Computed values

## MgY2Te4 [R-3m], on the lattice of MgBi2Te4
HSE06+D3 results
computed smallest direct gap: 2.630 eV

## monoclinic BiBa₂SbO₆, +1% uniaxial deformation along [100]
M06-SX results
computed smallest direct gap: 4.398 eV

## PbCO₂Cl [C2/m]
r2SCAN results
computed smallest direct gap: 3.488 eV

## AgAlS2 [P3m1]
HISS results
computed smallest direct gap: 3.525 eV
lab value: AgAlS2 (I-42d): band gap 3.13 eV (single crystal, room-temperature gap)

## ZnMg₃O₄ [Pm-3m], -3% uniaxial deformation along [111]
HSE06 results
computed smallest direct gap: 5.289 eV

## Ga₄PAs₃ [Amm2]
r2SCAN results
computed smallest direct gap: 1.230 eV
lab value: Ga4PAs3 (alloy, F-43m): band gap 1.72 eV (film, photoluminescence)

## CdHgSTe [Cm], +1.2% shear strain between [010] and [001]
HSE06 results
computed smallest direct gap: 0.637 eV
strain-induced change in total energy: 0.244 meV/atom
τ_shear: 0.216 GPa

## TiZr₂HfO₈ [Pm]
HSE06 results
computed smallest direct gap: 5.264 eV